Simulation summary

Br₃ClH₃I₂Li₃ (No. 8), (001) in-plane biaxial strain of -0.5%
functional: MACE-MPA-0+D3(BJ) (machine-learned potential)
volume: 24.5 Å³ per atom

AgF₆InRb (No. 5)
functional: SCAN+rVV10
volume: 18.6 Å³ per atom

ordered ZnSe₀.₅S₀.₂₅Te₀.₂₅ (No. 6)
functional: PBE0
volume: 23.7 Å³ per atom

BiGe₂Rb₂Sb (No. 8)
functional: r²SCAN
volume: 35.3 Å³ per atom

rock-salt NTi
functional: HISS
volume: 9.2 Å³ per atom
expt.: volume = 9.49 Å³/atom (diffraction)

CsO₄OsRb (No. 82)
functional: HISS+SOC
volume: 27.3 Å³ per atom

Ba₂H₆Zn (No. 164)
functional: SevenNet-0 (machine-learned potential)
volume: 14.0 Å³ per atom

Pb2SO (Pmc21)
functional: r2SCAN+rVV10
volume: 24.0 Å³ per atom

AgS (No. 12)
functional: GGA-PBEsol
volume: 18.6 Å³ per atom

WMn2Pt (P4/mmm)
functional: PET-OMat-S (machine-learned potential)
volume: 13.7 Å³ per atom

BaCl₆CsGa (No. 149)
functional: MS-B86bl
volume: 40.4 Å³ per atom

CuInTe2 (R3m)
functional: r²SCAN
volume: 30.3 Å³ per atom
expt.: CuInTe2 (I-42d): volume = 29.33 Å³/atom (diffraction)

GeInIr₂ (No. 123)
functional: r²SCAN
volume: 15.6 Å³ per atom

O₂Pb (No. 87), uniaxial strain ε = -4.5% along [110]
functional: HSE06
volume: 17.0 Å³ per atom
expt.: unstrained O2Pb (P42/mnm): volume = 13.88 Å³/atom (diffraction)

Na2AcScSe4 (P2/m)
functional: SevenNet-0 (machine-learned potential)
volume: 27.5 Å³ per atom

Co₂Si₃W (No. 115)
functional: HISS+SOC
volume: 13.0 Å³ per atom

CoRh4Ti5 (P4/mmm)
functional: r²SCAN
volume: 14.4 Å³ per atom

Hf2RuPd (Fm-3m)
functional: GGA-PBEsol
volume: 17.1 Å³ per atom

Ag₂CuSiTe₄ (No. 121)
functional: r²SCAN
volume: 28.7 Å³ per atom

Ga₃La₂Ni (No. 25)
functional: HSE06
volume: 22.5 Å³ per atom

LaYO3 (P-3m1), -1% uniaxial strain along [0001]
functional: GGA-PBEsol
volume: 14.5 Å³ per atom

ordered Hf₀.₅Ti₁.₅CAs (No. 156)
functional: MACE-MPA-0 (machine-learned potential)
volume: 13.9 Å³ per atom

AgCaPd₂Pt₂ (No. 44)
functional: SevenNet-0 (machine-learned potential)
volume: 18.2 Å³ per atom

α-F₂Kr (No. 139)
functional: HSE06+D3
volume: 20.0 Å³ per atom

MgZrCd (P4/nmm)
functional: r2SCAN+SOC
volume: 21.7 Å³ per atom

SSeSi (No. 46), at a pressure of 4 GPa
functional: r2SCAN+D3(BJ)
volume: 22.1 Å³ per atom

CdPb₂S₅Sn₂ (No. 166), (0001) in-plane biaxial strain of +0.75%
functional: r²SCAN
volume: 24.7 Å³ per atom

A15 Nb₃Si (No. 223)
functional: TPSS
volume: 16.7 Å³ per atom
expt.: Nb3Si (Pm-3m): volume = 18.79 Å³/atom (diffraction)

Co₃Ga₂Mn (No. 10)
functional: r2SCAN+rVV10
volume: 11.6 Å³ per atom

Na₂P₂Th (No. 164)
functional: r2SCAN+SOC
volume: 24.6 Å³ per atom

MgCd4S2Se3 (R3m), -3% uniaxial strain along [0001]
functional: Hartree-Fock
volume: 28.5 Å³ per atom

W3Co (Pm-3n)
functional: MACE-MPA-0 (machine-learned potential)
volume: 14.7 Å³ per atom